First-principles data

Calculations on ordered Cd₀.₅Zn₀.₅Se [R3m, No. 160] (-2% biaxial strain in the (0001) plane) with DD-RSH-CAM yield a calculated energy band gap of 1.90 eV. Experimentally, unstrained Cd0.5Zn0.5Se (alloy, F-43m) has a band gap of 2.1 eV (experimental value quoted from Adachi's 2009 compilation).

With PBEsol, we obtain for Ag₂CdGeSe₂Te₂ [C2, No. 5] (-0.5% uniaxial strain along [010]) (remark: doubtful: the gap is so narrow that the bands may be crossed or inverted) a calculated energy band gap of 0.07 eV.

Calculations on ordered Hg₀.₇₅Zn₀.₂₅Se [R3m, No. 160] (+1% biaxial strain in the (11-20) plane) with MACE-MPA-0 (machine-learned potential) yield a mean atomic volume of 29.4 Å³ per atom.

With PBEsol, we obtain for Sr₂Sb₂O₂S₃ [C2/m, No. 12] a mean atomic volume of 21.3 Å³ per atom.

With PET-OMat-S (machine-learned potential), we obtain for Ru5Si [Cmmm] a lowest zone-center optical phonon frequency (negative if imaginary) of 57.03 cm^-1.

Calculations on YRuZn₂ [I4/mmm, No. 139] with PBEsol yield an intrinsic resistivity at 300 K of 15.4 μΩ·cm.

Calculations on V₄S₃O₃ [C2, No. 5] with PBEsol yield a ⟨dNN⟩ (V site, 6-fold coordination) of 2.203 angstrom.

Calculations on LaCo₂Sb₂ [Fmmm, No. 69] with r²SCAN yield a mean atomic volume of 20.5 Å³ per atom.

Calculations on YNbSe4 [C2/c] with r²SCAN yield a mean atomic volume of 24.9 Å³ per atom.

Calculations on In₂Ga₅P₃As₄ [R3m, No. 160] with PET-OMAD-S (machine-learned potential) (remark: without LO-TO splitting) yield a maximum zone-center phonon frequency (no LO-TO splitting) of 351 cm^-1.

Calculations on V2MoAu [P4/mmm] with PBEsol yield a Debye temperature from elastic wave velocities of 345.6 K.

With r²SCAN, we obtain for AgCd₂BO₄ [I4̄2m, No. 121] (on the lattice of AgZn2BO4) an average nearest-neighbor distance ⟨dNN⟩ of 1.692 angstrom and a ⟨dNN⟩ (Cd site, 4-fold coordination) of 2.053 angstrom.

Calculations on CuBi3O6 [P2/m] with PBEsol yield a Voigt–Reuss–Hill shear modulus of 35.61 GPa, an aggregate Young's modulus Y (VRH) of 95.06 GPa, a νH of 0.335, a polycrystalline longitudinal elastic wave velocity vl of 3.969 km/s and a speed of sound (shear waves, polycrystal) of 1.978 km/s.

Calculations on MgYPt₂ [Fm3̄m, No. 225] with PBEsol yield a formation energy per atom of -0.96 eV/atom.

With PBEsol, we obtain for ordered In₀.₅Al₀.₅S [Cc, No. 9] a ⟨dNN⟩ (S site, 2-fold coordination) of 2.255 angstrom.

With HISS, we obtain for Zr₃Ga [Pm3̄m, No. 221] (on the lattice of Zr3Sn) a calculated energy band gap of 0.00 eV.